Computed values

orthorhombic ordered Ba0.75Ca0.25Te [No. 65] (+2% biaxial strain parallel to (001)) was studied in PET-MAD-S 1.6+D3(BJ) (machine-learned potential), where its ΔE vs. the undeformed cell equals 6.336 meV/atom and its average in-plane stress (tensile positive) equals 1.206 GPa.
Within HISS, cubic ZnCoRuTa [No. 216] is found to have a lowest optical-branch frequency at the BZ center (negative for an imaginary mode) of 188.1 cm⁻¹.
BiSbOS2 [P4/nmm] (-1.5% biaxial strain in the (001) plane) was studied in LDA, where its mean atomic volume equals 20 Å3/atom.
tetragonal Ni2ZrSi2 [No. 139] was studied in PBEsol, where its lattice parameter a equals 3.732 Å, its unit-cell parameter c equals 9.635 Å, its D_calc equals 6.552 g/cm³, its mean nearest-neighbour distance equals 2.374 Å, its smallest first-neighbour distance of silicon equals 2.247 Å and its largest Si–ligand distance in the first coordination shell equals 2.316 Å. In the lab, it shows a = 3.75, c = 9.68 Å (diffraction).